Simulation summary

PBEsol predicts that SrSc2HfO6 (space group Imm2) (at 8 GPa) has a cell volume per atom of 11.9 Å³/atom.
PET-OMat-S (machine-learned potential) predicts that rhombohedral AlCoNi2 (space group R-3m) has a cell volume per atom of 11.6 Å³/atom.
PET-OMat-S (machine-learned potential) predicts that SnSi7C8 (space group P3m1) has a cell volume per atom of 11.2 Å³/atom.
PBEsol predicts that orthorhombic magnesium silicon phosphide (MgSiP2) (space group Pna21) has a cell volume per atom of 20.8 Å³/atom. When MgSiP2 (I-42d) is measured, the volume is 20.65 Å³/atom (diffraction).
PBE gives cubic NiW2 (space group Fm-3m) a cell volume per atom of 16.0 Å³/atom.
PBE+D3(BJ) predicts that monoclinic S3SeW2 (space group Pm) has a cell volume per atom of 18.1 Å³/atom.
PBE+U predicts that KBaMnO3 (space group Cmce) has a cell volume per atom of 18.6 Å³/atom.
PET-OMat-S (machine-learned potential) predicts that orthorhombic Cr5Fe7Y (space group Imm2) (under biaxial strain of +1% in the (001) plane) has a cell volume per atom of 12.6 Å³/atom.
PBE+D3 gives Bi6TeSe5 (space group P3m1) (-1% biaxial strain in the (0001) plane) a cell volume per atom of 30.6 Å³/atom.
r2SCAN gives In2NAs (space group P-4m2) a cell volume per atom of 21.4 Å³/atom.
PBEsol predicts that Li2CdSnGe2 (space group R3m) has a cell volume per atom of 20.8 Å³/atom.
PBE+D3(BJ) gives monoclinic niobium pentoxide (Nb2O5) (space group P21/m) a cell volume per atom of 12.8 Å³/atom. Experimentally, Nb2O5 (C2/c) has a volume of 11.91 Å³/atom (diffraction).
PBE gives monoclinic HfSb6Sr (space group Cm) a cell volume per atom of 29.1 Å³/atom.
PBEsol predicts that RuPtGeSi (space group Pmn21) has a cell volume per atom of 14.6 Å³/atom.
SevenNet-l3i5+D3(BJ) (machine-learned potential) predicts that trigonal Mo2Se3Te (space group P3m1) (+2.4% uniaxial strain parallel to [11-20]) has a cell volume per atom of 21.2 Å³/atom.
rev-vdW-DF2 predicts that orthorhombic HfN3NbZr (space group Imm2) has a cell volume per atom of 11.4 Å³/atom.
SevenNet-l3i5 (machine-learned potential) predicts that tetragonal KO2STa (space group P4/mmm) (pressure: 15 GPa) has a cell volume per atom of 14.7 Å³/atom.
PBE+U predicts that MnGaNbO5 (space group C2/c) has a cell volume per atom of 12.8 Å³/atom.
TPSS gives tetragonal HfO6Sr2Zr (space group I4/m) a cell volume per atom of 13.9 Å³/atom.
GFN1-xTB (tight binding) predicts that zinc blende GeSi (space group F-43m) has a cell volume per atom of 23.1 Å³/atom.
rev-vdW-DF2 gives trigonal Bi2Ga2GeTe7 (space group P-3m1) a cell volume per atom of 30.1 Å³/atom.
LDA predicts that trigonal GaInN2 (space group P3m1) (under biaxial strain of -0.75% in the (0001) plane) has a cell volume per atom of 12.9 Å³/atom.
PBE predicts that orthorhombic AlAsInP (space group Pmn21) has a cell volume per atom of 24.9 Å³/atom.
PET-OMat-S (machine-learned potential) gives cubic Ba2MoO6Zn (space group Fm-3m) (pressure: 4.5 GPa) a cell volume per atom of 13.4 Å³/atom.
PBEsol gives indium phosphide (InP) (-1% uniaxial strain parallel to [111]) a cell volume per atom of 25.3 Å³/atom. In experiments on unstrained InP (F-43m), the volume is 25.03 Å³/atom (diffraction).
r2SCAN predicts that tetragonal O2PbZn (space group P4mm) has a cell volume per atom of 17.0 Å³/atom.
PET-MAD-S 1.6 (machine-learned potential) predicts that tetragonal zirconium disulfide (ZrS2) (space group P42/nmc) has a cell volume per atom of 21.1 Å³/atom.
PBE+U predicts that tetragonal O6V2W (space group P42/mnm) has a cell volume per atom of 11.3 Å³/atom. Measurements on O6V2W (P42/mnm) find a volume of 10.54 Å³/atom (diffraction).
SevenNet-l3i5 (machine-learned potential) predicts that monoclinic HgPb6Te8Zn (space group P2/m) has a cell volume per atom of 34.5 Å³/atom.
r2SCAN predicts that tetragonal Ge5Si4Sn (space group I-4m2) has a cell volume per atom of 22.7 Å³/atom.
SevenNet-0+D3(BJ) (machine-learned potential) predicts that monoclinic AlGaO3 (space group Cm) (under biaxial strain of -1% in the (001) plane) has a cell volume per atom of 9.9 Å³/atom.
PBE+D3(BJ) predicts that In2SeS (space group P21/m) has a cell volume per atom of 24.6 Å³/atom.